First-principles data

Calculations on BiNa6Sb (space group P4/nmm, no. 129) with r²SCAN+rVV10 yield a volume of 26.3 Å^3/atom.
With DFT (PBE), we obtain for BiHgCs4P (space group R3m, no. 160) a calculated density of 4.35 g/cm^3, an energy relative to competing phases of -14 meV per atom and a cohesive energy Ec of 1.68 eV per atom.
Calculations on Ni2SnS2 (space group Pbcn) with r2SCAN meta-GGA yield a magnetic moment per atom of 0.00 μB per atom.
Calculations on Ta3SiN (space group Cmcm) with r2SCAN meta-GGA yield a magnetic moment per atom of 0.00 μB per atom.
With r²SCAN+U, we obtain for barium monoferrite (BaFe2O4) (space group Cmc21, no. 36) a calculated density of 4.77 g/cm^3 and an energy relative to competing phases of -28 meV per atom. As measured, BaFe2O4 (Cmc21) has a density of 4.806 g/cm³ (orthorhombic, X-ray density, XRD Rietveld refinement).
With r2SCAN meta-GGA, we obtain for Fe7Ge (space group Fm-3m, no. 225) a volume of 12.2 Å^3/atom.
With r2SCAN meta-GGA, we obtain for Th3C (space group Immm, no. 71) a volume of 26.9 Å^3/atom.
With r²SCAN+rVV10, we obtain for burnt lime (CaO) a calculated energy gap of 4.16 eV. When CaO (Fm-3m) is measured, the band gap is 6.9 eV (direct, from optical data).
With r²SCAN with spin-orbit coupling, we obtain for BiLu2CsSe6 (space group Cm, no. 8) a VBM spin splitting (r2SCAN) of 12 meV, a r²SCAN spin-splitting energy ΔE at the CBM of 0.000 meV, a Rashba parameter at the conduction band minimum (r2SCAN) of 0.06 eV Å, a r²SCAN single-axis weight of the spin polarisation at the bottom of the conduction band of 81 % and an overall proportion of CBM spin polarization along one axis from r2SCAN of 81 %.
With r²SCAN+U, we obtain for Mn4Rb8F19 (space group P4mm, no. 99) a max. atomic moment of 4.17 μ_B, a μ_0M_s of 0.14 T and an energy gain of the FM state over the most stable alternative spin configuration of -40 meV per magnetic atom.
Calculations on GaDy3O6 (space group Cmc21, no. 36) with DFT (PBE) (remark: 4f moments left out) yield a magnetic moment per atom of 0.00 μB per atom.
Calculations on Li5(CN2)N (space group P3m1) with r2SCAN meta-GGA yield a heat of formation of -0.58 eV per atom.
With r2SCAN meta-GGA, we obtain for MnHf (space group Pm-3m, no. 221) (no spin) a calculated density of 12.52 g/cm^3, a cohesive energy Ec of 4.70 eV per atom and a DOS at EF of 1.084 per eV per atom.
Calculations on K2NiF4-type CrSr2O4 with r²SCAN+rVV10 yield a bulk modulus B0 of 148 GPa.
With DD-r²SCANH with spin-orbit coupling, we obtain for IrCu3H6 (space group R-3m) a DD-r2SCANH minimum direct gap minus fundamental gap of 0.95 eV.
Calculations on FeB-type manganese monoboride with r2SCAN meta-GGA yield a volume of 8.3 Å^3/atom. When it is measured, the volume is 8.58 Å³/atom (diffraction).